Simulation summary

PBE gives rhombohedral GdO2Rb (R-3m) a volume of 18.1 Å³ per atom. Measurements on it find a volume of 17.79 Å³/atom (diffraction).

r2SCAN+U gives trigonal FeMn2O6 (P3) a largest atomic moment of 3.97 μB, a magnetisation of 0.00 T and a lead of parallel spins over the best other order of -36 meV per magnetic atom.

r2SCAN gives tetragonal Ac2MgO4 (I4/mmm) a computed least direct gap of 2.98 eV.

r2SCAN+U predicts that rutile-type F2Mn has a bulk modulus of 94 GPa. In the lab, F2Mn (P42/mnm) shows a bulk modulus of 88.3 GPa (single crystal, Voigt-Reuss-Hill average of measured single-crystal constants).

DD-r2SCANH predicts that KMgP (P4/nmm) has an excess of the least direct gap over the band gap by DD-r2SCANH of 0.04 eV.

r2SCAN predicts that LiAg (Pmmn) has a computed band gap of 0.00 eV.

r2SCAN gives orthorhombic In5Sc3Sn4 (Pmmm) a density of 7.04 g/cm³, an energy above competing phases of 44 meV/atom, a cohesive energy of 3.43 eV/atom and a states at Fermi level of 0.40 per eV per atom.

optB86b-vdW gives orthorhombic H3O3Tm (Pna21) (remark: 4f moments left out) a magnetic moment of 0.00 μB per atom.

r2SCAN predicts that trigonal CsO8P2Re (P-3) has a density of 4.45 g/cm³, an energy above competing phases of 20 meV/atom and a cohesive energy of 5.32 eV/atom.

r2SCAN+rVV10 predicts that monoclinic Gd4N2SSe2 (C2/m) has a density of 6.92 g/cm³, an energy above competing phases of -13 meV/atom and a cohesive energy of 6.04 eV/atom.

r2SCAN predicts that stannite-type CdCu2SiTe4 has a magnetic moment of 0.00 μB per atom.

G0W0 with the Bethe-Salpeter equation (from r2SCAN) gives rhombohedral La2LiO6V (R-3) an energy of the lowest direct exciton by G0W0 and the Bethe-Salpeter equation of 2.66 eV and a computed binding energy of the exciton that the optical gap counts of 0.81 eV.